| compound | space group | case | functional | atomic volume [Å3/atom] | experiment |
|---|---|---|---|---|---|
| Li6CoMnN4 | I222 | +0.75% biaxial strain in the (001) plane | PET-OMat-S (machine-learned potential) | 9.2 | - |
| ruthenium iridium vanadium oxide RuIr₂VO₈ | Cmm2 | - | PBE | 10.6 | - |
| Sr2MnFeO6 | Fm-3m | - | PBE | 11.5 | - |
| LaSi2NbO8 | I-4m2 | +0.8% biaxial strain in the (100) plane | PBEsol | 11.9 | - |
| antiperovskite Fe₃RhN | - | -0.5% (001) biaxial strain | MACE-MPA-0 (machine-learned potential) | 11.4 | - |
| Zn₂SSe | P3m1 | - | r2SCAN | 21.1 | - |
| Mn-Fe-Pt-Ni compound MnFePtNi | Pmmm | - | PET-OMat-S (machine-learned potential) | 11.9 | - |
| Ru2IrNi2Al5 | P4mm | +0.75% biaxial strain in the (001) plane | PBEsol | 12.8 | - |
| aluminum indium gallium oxide AlIn₂GaO₆ | R3 | -4.5% (0001) biaxial strain | PBE+D3(BJ) | 10.5 | - |
| EuPdCdIn | F-43m | - | PBEsol | 21.6 | - |
| Sn2GeC | P-4m2 | - | PET-OMat-S (machine-learned potential) | 22.6 | - |
| Y-Ni-Bi compound Y₅Ni₂Bi | I4/mcm | -2.4% (001) biaxial strain | PBEsol | 23.9 | - |
| PbHfO3 | P4mm | - | r2SCAN | 14.1 | PbHfO3 (Pbam): volume 14.10 Å³/atom (100 K, diffraction) |
| Ga2SbAs | P3m1 | P3m1 order with 50% unlike pairs | PBEsol | 25.6 | - |
| indium gallium phosphide In₃GaP₄ | P4̄3m | ε_[110] = -3%, uniaxial | MACE-MPA-0+D3(BJ) (machine-learned potential) | 24.2 | - |
| Mo-Mg compound MoMg | Pm3̄m | - | MACE-MPA-0 (machine-learned potential) | 17.4 | - |
| SiSe2 | Ibam | - | vdW-DF-cx | 28.0 | volume 28.28 Å³/atom (diffraction) |
| cobalt nickel silicide Co₃NiSi₈ | Pmmm | ε_[001] = +2%, uniaxial | PBE | 13.0 | - |
| Ruddlesden-Popper Sr₂SnO₄ | I4/mmm | -0.5% (001) biaxial strain | PBEsol | 14.7 | - |
| tantalum niobium oxide TaNbO₅ | Pm | +1.2% (001) biaxial strain | PET-OMAD-S (machine-learned potential) | 14.0 | - |
| Pb₂SSe | P4/mmm | - | PBEsol+SOC | 26.9 | - |
| bulk Janus 3R-MoSSe | - | - | r2SCAN+rVV10 | 19.2 | - |
| ThAu | Cmcm | +3% biaxial strain in the (001) plane | PBEsol | 25.6 | - |
| hexagonal YPO₄ | - | - | PET-OMat-S (machine-learned potential) | 14.5 | YPO4 (I41/amd): volume 11.87 Å³/atom (diffraction) |